First-principles data

When Pb2SnTiO6 (space group Fm-3m) is calculated with r²SCAN+rVV10, the hole effective mass mh* harmonically averaged over directions is 0.554 m_0.

When Pd2TeSeS2 (space group P1) (-1% biaxial strain parallel to (001)) is calculated with DFT-r2SCAN, the computed bandgap is 0.69 eV.

We ran DFT-PBEsol on WCo3 (space group R-3m) and found that its mean atomic volume is 11.1 A^3/atom. In the lab, WCo3 (P63/mmc) shows a volume of 11.69 Å³/atom (diffraction).

When Cu2SiSe3 (space group P2_1/c) (-1.5% biaxial strain parallel to (001)) is calculated with DFT-r2SCAN, the conduction-band effective mass is 0.17 m_0.